Computed values

According to r²SCAN+SOC, Cd4SSe2Te [R3m, rhombohedral] has a calculated min. direct gap of 0.158 eV.
At the PET-OMat-S (machine-learned potential) level, Mo2Nb2Ti [I4/mmm, tetragonal] shows a bulk modulus K of 178 GPa.
At the PET-OMAD-S (machine-learned potential) level, Al3Cu2Nb [P4/mmm, tetragonal] shows an elastic stiffness coefficient c44 of 75.03 GPa, a polycrystalline Poisson's ratio ν (Hill average) of 0.346, a polycrystalline P-wave velocity of 5.551 km/s, an isotropic aggregate VS of 2.695 km/s and a Debye temperature ΘD from the average sound velocity of 373.2 K.
At the r2SCAN meta-GGA level, CaHMgP [R-3m, rhombohedral] (+1% equibiaxial strain in (11-20)) shows a lowest zone-center optical phonon frequency (negative if imaginary) of 120.5 cm⁻¹.
At the r²SCAN+rVV10 level, Pt2S4Se2Zr [Cm, monoclinic] shows a volume per atom of 21.6 A^3/atom.
According to r2SCAN meta-GGA, strontium disulfide [I4/mcm, tetragonal] (under 3 GPa pressure) has a lowest zone-center optical phonon frequency (negative if imaginary) of 82.61 cm⁻¹, an isotropic average of the lattice thermal conductivity tensor at 300 K of 6.539 W/(m K), a basal-plane (⊥ c) lattice thermal conductivity at T = 300 K of 6.592 W/(m K), a c-axis lattice thermal conductivity at 300 K of 6.434 W/(m K) and an isotropic average of the lattice thermal conductivity tensor at 300 K in the absence of isotopic disorder of 6.591 W/(m K).
According to r2SCAN meta-GGA, IrLaSb2 [P4/nmm, tetragonal] (remark: without LO-TO splitting) has an ω_max(Γ) of 181 cm⁻¹.
According to Stillinger-Weber (force field), zinc(II) selenide [R3m, rhombohedral] has a volume per atom of 22.8 A^3/atom. In the lab, ZnSe (F-43m) shows a volume of 22.76 Å³/atom (diffraction).
At the PET-MAD-S 1.6 (machine-learned potential) level, Ba2F2PSbZn2 [P4mm, tetragonal] shows a volume per atom of 22.2 A^3/atom.
According to DFT-LDA, Ta2RuRh [Fm-3m] has an average DOS within approximately ±0.2 eV of the Fermi level of 1.471 states/eV per atom and a mean Fermi velocity ⟨vF⟩ of 3.348 10⁵ m/s.
At the DFT (PBEsol) level, Ge3LaRh [I4mm, tetragonal] (remark: without LO-TO splitting) shows an ω_max(Γ) of 266 cm⁻¹. Measurements on it find a highest zone-centre phonon of 267.1 cm⁻¹ (body-centred tetragonal, non-centrosymmetric, single crystal, 10 K, Raman scattering).
At the AM05+SOC level, CdLaMg4 [P4/mmm, tetragonal] (remark: doubtful: it includes the strain energy of another functional's geometry) shows an E_form of -0.08 eV atom⁻¹.